PBEsol+D3(BJ) run on Zn5HgO6 (C2/m) finished: formation energy = -1.16 eV per atom
r2SCAN+rVV10 run on tetragonal RbKLi₂Se₂ (P4mm) finished: formation energy = -1.40 eV per atom
r²SCAN run on cubic Pd₄Al₃Ga (Im3̄m) finished: cell volume per atom = 14.3 Å³ per atom
LDA run on rhombohedral Ga₂TeSe (R3m), -1.5% biaxial strain in the (0001) plane finished: E(ε) − E(0) = 3.960 meV atom⁻¹, avg. in-plane stress (+ = tension) = -1.602 GPa
PBEsol run on Na2ZnSnSeS3 (Cm) finished: computed bandgap = 0.94 eV
PBEsol run on orthorhombic AuAg₂In (F222) finished: computed bandgap = 0.00 eV
r2SCAN+rVV10 run on Zr2S3Te (P3m1) finished: cell volume per atom = 24.8 Å³ per atom
r²SCAN run on rhombohedral RuCuBi₂O₆ (R3), at 6 GPa (remark: not the ground state; doubtful) finished: cell volume per atom = 12.0 Å³ per atom
HSE06 run on orthorhombic BaMo₂O₄ (Cmcm) finished: computed bandgap = 0.00 eV
MACE-MPA-0+D3(BJ) (machine-learned potential) run on 2H-WSe₂ (P6₃/mmc), -0.5% uniaxial strain along [11-20] finished: cell volume per atom = 20.5 Å³ per atom [experimental value: unstrained WSe2 (P63/mmc): volume = 20.26 Å³/atom (diffraction)]
HSE06 run on monoclinic AgIrCuAl₃ (P2/m) finished: near-Fermi-level density of states (DOS, window half-width ≈ 0.2 eV) = 0.296 states/eV per atom
PBEsol run on orthorhombic Sc₂Se₂Te (Immm) (remark: doubtful) finished: ε_∞ (isotropic average) = 12.27, static refractive index n(0) averaged over directions = 3.503
PBEsol run on cubic MgLu₂Zn (Fm3̄m) (remark: without LO-TO splitting) finished: maximum zone-center phonon frequency (no LO-TO splitting) = 244 1/cm
PET-MAD-S 1.6 (machine-learned potential) run on tetragonal SrAg₂PbS₄ (I4̄2m), +1.5% uniaxial strain along [100], other dimensions held finished: lowest zone-center optical phonon frequency (negative if imaginary) = 53.99 1/cm
HSE06 run on monoclinic Pb₂Sn₂HgS₅ (Cm), +1.5% biaxial strain in the (010) plane finished: cell parameter a = 7.476 angstrom, cell length b = 4.172 angstrom, cell parameter along the c axis = 17.05 angstrom, crystal density = 6.326 g cm⁻³, mean nearest-neighbor separation = 2.652 angstrom, min. S–1NN distance = 2.366 angstrom
HSE06 run on cubic CaF₂ (Fm3̄m), +1.5% uniaxial strain along [110] finished: computed smallest valence-to-conduction band gap at the same k-point = 9.649 eV [experimental value: unstrained CaF2 (Fm-3m): smallest direct gap = 12.1 eV (far-UV reflectance)]